DFT results

ε-Ag3Sn by MS-B86bl => formation energy -0.06 eV atom⁻¹; vs measured: formation enthalpy = -18.8 kJ/mol (extrapolated from measurements at 327 to 427 K, at 298 K, by electromotive force measurements)
In2BiSbSe4 (space group P2/m) by SOGGA => formation energy -0.32 eV atom⁻¹
ZnAl2S4 (space group R-3m, #166) by r2SCAN+rVV10 (remark: doubtful: it includes the strain energy of another functional's geometry) => formation energy -1.16 eV atom⁻¹
Hf4MoPd (space group P4/mmm, #123) by MACE-MPA-0 (machine-learned potential) => formation energy -0.24 eV atom⁻¹
ScGe2 (space group Cmcm, #63) by PBEsol => formation energy -0.66 eV atom⁻¹
Ga2BiSbS4 (space group P2, #3) by r2SCAN+rVV10 (remark: doubtful: it includes the strain energy of another functional's geometry) => formation energy -0.54 eV atom⁻¹
Ga5Al3N7Sb (space group P3m1) by MACE-MPA-0 (machine-learned potential) => formation energy -0.64 eV atom⁻¹
LuCu2O4 (space group I41/a) by vdW-DF2 (remark: doubtful: it includes the strain energy of another functional's geometry) => formation energy -1.81 eV atom⁻¹
BaFe2Sb2 (space group I4/mmm) by PBEsol (remark: not the ground state) => formation energy -0.22 eV atom⁻¹
RaPbSe2 (space group R-3m, #166) by SOGGA => formation energy -1.15 eV atom⁻¹
Na4Be4As3P (space group Imm2) by r2SCAN => formation energy -0.55 eV atom⁻¹
CsCl-type ZrZn by MACE-MPA-0 (machine-learned potential) => formation energy -0.28 eV atom⁻¹
Cd3Zn3Se2Te4 (space group Cm) by PBEsol => formation energy -0.43 eV atom⁻¹
Ta2IrPtCu2Al2 (space group P-4m2, #115) by PBEsol => formation energy -0.44 eV atom⁻¹
Mg2Hg2ZnS5 (space group R3m, #160) by r2SCAN => formation energy -0.93 eV atom⁻¹
GeSi8C (space group R3m, #160) by HSE06 => formation energy 0.22 eV atom⁻¹
MgPtSi (space group P4/nmm, #129) by PBEsol => formation energy -0.55 eV atom⁻¹
BaY2O4 (space group Fd-3m, #227) by optB88-vdW (remark: doubtful: it includes the strain energy of another functional's geometry) => formation energy -3.64 eV atom⁻¹
K3AgBr3I (space group Cm, #8) by HSE06 => formation energy -1.51 eV atom⁻¹
SnHg2Zn2Te5 (space group R3m, #160) by PET-MAD-S 1.6 (machine-learned potential) => formation energy -0.30 eV atom⁻¹
Al3P2N (space group P-4m2, #115) by PET-MAD-S 1.6 (machine-learned potential) => formation energy -0.82 eV atom⁻¹
In4N2PBi (space group P3m1, #156) by r2SCAN => formation energy 0.08 eV atom⁻¹
Zr2AgAl (space group I4/mmm, #139) by AM05 => formation energy -0.26 eV atom⁻¹
CaMg4Ge3 (space group P4/mmm, #123) by r2SCAN => formation energy -0.42 eV atom⁻¹